Calculated properties

At the PBEsol level, ordered PdCo3Ge0.5Si3.5 (Pm) shows a formation energy of -0.58 eV per atom. At the PBEsol level, ZrWGe2 (Pmmn) shows a density of 10.48 g/cc, a mean nearest-neighbour distance of 2.640 Å, a unit cell dimension a of 4.587 Å, a unit-cell parameter b of 5.901 Å, a c lattice constant of 4.919 Å and an average nearest-neighbor distance at the 10-coordinate W site of 2.838 Å. At the r²SCAN level, MgMo4Al (C2/m) (+1.2% isotropic strain within the (001) plane) shows a D(E) averaged from about 0.2 eV below to about 0.2 eV above EF of 0.694 states/eV per atom, a strain energy per atom of 3.129 meV/atom and a mean in-plane normal stress in the tension-positive convention of 2.838 GPa. According to PBE+SOC, an isolated sheet of molybdenum(IV) selenide has an electron affinity χ of 3.75 eV. At the PBEsol level, SrCdHf2O6 (Fm-3m) (remark: without LO-TO splitting) shows a maximum zone-center phonon frequency (no LO-TO splitting) of 895 cm^-1. According to PBEsol, NaLi2F3 (P2/m) has a calculated lowest direct bandgap of 7.501 eV. According to PET-OMat-S (machine-learned potential), rock-salt europium sulphide (under uniaxial strain of -1.6% in the [111] direction) has a cell volume per atom of 25.1 Å3/atom. Experimentally, unstrained EuS (Fm-3m) has a volume of 26.58 Å³/atom (diffraction). According to SevenNet-0+D3(BJ) (machine-learned potential), MgZn2O3 (P3m1) (P3m1 chemical order, 33% hetero-pairs) has a total energy with respect to the P63mc-ordered phase of 0.070 meV/atom. According to PBEsol, TiMo3N4 (P2/m) (-0.8% isotropic strain within the (100) plane) has a cell volume per atom of 9.6 Å3/atom. According to PBEsol, ZrTaNb2N4 (Pmm2) (-1% isotropic strain within the (001) plane) has a D(E) averaged from about 0.2 eV below to about 0.2 eV above EF of 0.328 states/eV per atom, a strain energy per atom of 4.509 meV/atom and a mean in-plane normal stress in the tension-positive convention of -6.699 GPa. At the r²SCAN level, EuSnN2 (P3m1) (+0.8% isotropic strain within the (0001) plane) (remark: doubtful: the average over energy may be far from the value at the Fermi level itself, and can even change the other way) shows a D(E) averaged from about 0.2 eV below to about 0.2 eV above EF of 0.644 states/eV per atom. According to PBEsol, trigermanium tetranitride (I-43d) has an incompressibility of 188 GPa. In the lab, Ge3N4 (Fd-3m) shows a bulk modulus of 254 GPa (room-temperature compression curve). At the HSE06 level, BaSrNiWO6 (F-43m) shows a calculated band gap of 4.12 eV. According to LDA, Ga5AlP6 (Pm) (-3% isotropic strain within the (001) plane) has a calculated band gap of 1.07 eV. At the PBEsol level, half-Heusler yttrium platinum bismuth (remark: without LO-TO splitting) shows a maximum zone-center phonon frequency (no LO-TO splitting) of 164 cm^-1. At the r²SCAN level, Co2NiCu (Pmm2) (-2.4% biaxial strain in the (001) plane) shows a cell volume per atom of 10.6 Å3/atom. At the PET-OMat-S (machine-learned potential) level, TaNbP2 (Pmm2) (remark: without LO-TO splitting) shows a maximum zone-center phonon frequency (no LO-TO splitting) of 385 cm^-1. At the r²SCAN level, Sn6PbSi3 (Cm) (remark: doubtful) shows a D(E) averaged from about 0.2 eV below to about 0.2 eV above EF of 0.021 states/eV per atom. According to r²SCAN, ordered Cd0.5Zn0.5Te (P3m1) has an electron effective mass m* of 0.10 m₀. According to MACE-MPA-0 (machine-learned potential), calcium dioxide (I4/mmm) has a cell volume per atom of 12.8 Å3/atom. At the MACE-MPA-0 (machine-learned potential) level, wurtzite gallium(III) antimonide (remark: without LO-TO splitting) shows a maximum zone-center phonon frequency (no LO-TO splitting) of 203 cm^-1. In the lab, GaSb (F-43m) shows a highest zone-centre phonon of 226 cm⁻¹ (by Raman scattering, on a bulk sample). At the PBE level, Sr2TiMoO6 (I4/m) (-1.5% uniaxial strain along [100]) shows a c lattice constant of 7.973 Å, a density of 5.538 g/cc, a mean nearest-neighbour distance of 2.133 Å, a minimum first-shell coordination distance d_min of Sr of 2.740 Å, a distance from Sr to its farthest first-shell neighbor of 2.875 Å and an average Poisson strain of 0.410 %. According to r²SCAN, magnesium germanium nitride (R3m) (remark: without LO-TO splitting) has a maximum zone-center phonon frequency (no LO-TO splitting) of 837 cm^-1. At the RPBE level, Ga2AlBP4 (Pm) ((001) in-plane biaxial strain of -4.5%, no out-of-plane cell relaxation) shows a calculated band gap of 0.26 eV.